Simulation summary

Crystal  Theory  Result  observed
1T-palladium ditelluride  vdW-DF3-opt2  calculated energy band gap 0.00 eV  band gap 0 eV (C6, a metal, no gap)
alpha-zirconium monosilicide  HSE06  a 6.975 angstrom; b 3.790 angstrom; lattice parameter c 5.294 angstrom  a = 6.968, b = 3.778, c = 5.291 Å (diffraction, on the paper's own axes)